DFT results

## Fe$_{4}$Pd$_{5}$Au in P4/mmm
r2SCAN meta-GGA results
mean atomic volume: 14 Å^3/atom

## Ta$_{6}$MoIr in I4/mmm
r2SCAN meta-GGA results
mean atomic volume: 17 Å^3/atom

## C$_{15}$H$_{12}$Ag$_{2}$N$_{4}$O$_{6}$S in P-1
r2SCAN+rVV10 results
mean atomic volume: 11 Å^3/atom

## YMg$_{9}$Pd$_{3}$ in C2/m
r2SCAN meta-GGA results
mean atomic volume: 20 Å^3/atom

## AgRhSe$_{4}$ in P2/m
r2SCAN meta-GGA results
mean atomic volume: 22 Å^3/atom

## BaYbCdSb$_{2}$ in Cmc2$_{1}$
r2SCAN+rVV10 results
mean atomic volume: 32 Å^3/atom

## PbMgSi$_{2}$O$_{6}$ in C2/c
r2SCAN meta-GGA results
mean atomic volume: 12 Å^3/atom

## RaBAsO$_{5}$ in P3$_{1}$21
r2SCAN meta-GGA results
mean atomic volume: 14 Å^3/atom

## Sc4C2Se in Cmcm
r2SCAN meta-GGA results
mean atomic volume: 16 Å^3/atom

## AgMnS$_{2}$ in Cm
r2SCAN meta-GGA results
mean atomic volume: 19 Å^3/atom

## Hf$_{2}$Pd$_{3}$Cu in P4mm
r2SCAN meta-GGA results
mean atomic volume: 16 Å^3/atom

## Y$_{3}$Ni$_{7}$Zn$_{2}$ in R-3m
r2SCAN meta-GGA results
mean atomic volume: 15 Å^3/atom

## C10H6N2O4 in C2/c
r2SCAN+rVV10 results
mean atomic volume: 10 Å^3/atom
measured: volume 10.68 Å³/atom (293 K, diffraction)

## NaAgMnBr$_{4}$ in Imma
r2SCAN+U+rVV10 results
mean atomic volume: 28 Å^3/atom

## Hf$_{15}$SiO$_{32}$ in P1
r2SCAN meta-GGA results
mean atomic volume: 11 Å^3/atom

## CuHfSn2S5 in Cmc21
r2SCAN meta-GGA results
mean atomic volume: 21 Å^3/atom

## Y$_{2}$Hf$_{3}$Zn$_{2}$ in R3m
r2SCAN meta-GGA results
mean atomic volume: 22 Å^3/atom

## Sc$_{5}$CoAu$_{4}$ in P4/mmm
r2SCAN meta-GGA results
mean atomic volume: 19 Å^3/atom

## MnNi6Zn in P4/mmm
r2SCAN meta-GGA results
mean atomic volume: 11 Å^3/atom

## Ca$_{2}$NiRh in R3m
r2SCAN+rVV10 results
mean atomic volume: 26 Å^3/atom

## NdUBr6 in Amm2
r2SCAN+rVV10 results
mean atomic volume: 30 Å^3/atom

## C$_{15}$H$_{8}$Cl$_{5}$NO in P-1
r2SCAN+rVV10 results
mean atomic volume: 12 Å^3/atom

## Ba$_{2}$MgTaO$_{6}$ in Fm-3m
r2SCAN meta-GGA results
mean atomic volume: 14 Å^3/atom

## TaWB$_{2}$ in Pmc2$_{1}$
r2SCAN meta-GGA results
mean atomic volume: 11 Å^3/atom